DFT results

| Formula | Space group | Case | Functional | Remark | Highest phonon wavenumber at q = 0 (without LO–TO splitting) [cm⁻¹] | experimental value |
|---|---|---|---|---|---|---|
| B2LaRu2 | I4/mmm | - | hybrid DFT (HSE06) | without LO-TO splitting | 580 | - |
| CoGaLa2 | R3m | - | hybrid DFT (HSE06) | without LO-TO splitting | 204 | - |
| zinc-blende indium antimonide | F-43m | - | GAM | without LO-TO splitting | 154 | highest zone-centre phonon 180 cm⁻¹ (zinc blende, Raman spectroscopy) |
| CsKSe | P4_2/mmc | - | MACE-MPA-0 (machine-learned potential) | without LO-TO splitting | 127 | - |
| Mg2NiAg | P4/mmm | - | DFT (LDA) | without LO-TO splitting | 297 | - |
| WF3 (tungsten trifluoride) | C2/m | +0.8% (001) biaxial strain | rVV10 | without LO-TO splitting | 561 | - |
| Br4Cu2Zn | P-42m | pressure: 3 GPa | HISS | without LO-TO splitting | 228 | - |
| stannite copper cadmium tin sulfide | - | - | BEEF-vdW | without LO-TO splitting | 318 | - |
| hexagonal close-packed ruthenium | - | - | DFT-PBEsol | without LO-TO splitting | 267 | - |
| ordered Sn0.5Ge0.5 | P3m1 | +0.75% (11-20) biaxial strain | DFT-PBEsol | without LO-TO splitting | 244 | - |
| chalcopyrite magnesium silicon nitride | - | - | DFT (r2SCAN) | without LO-TO splitting | 887 | MgSiN2 (wurtzite-derived orthorhombic, Pna21): highest zone-centre phonon 1026 cm⁻¹ (powder, Raman) |
| Au2CdS3SeSn | Cm | in the Ag2CdSnS3Se lattice | hybrid DFT (HSE06) | without LO-TO splitting | 362 | - |
| Cs3S2Se2Ta | Fmm2 | +2% (001) biaxial strain | hybrid DFT (HSE06) | without LO-TO splitting | 436 | - |
| HgZnSn2Sb4 | I-4 | at 4.5 GPa | DFT-PBEsol | without LO-TO splitting | 220 | - |
| ordered Al0.5Ga1.5Se3 | P1 | in the AlGa3S6 lattice | DFT (r2SCAN) | without LO-TO splitting | 433 | - |
| Al3CuSc2 | P-6m2 | - | DFT-PBEsol | without LO-TO splitting | 403 | - |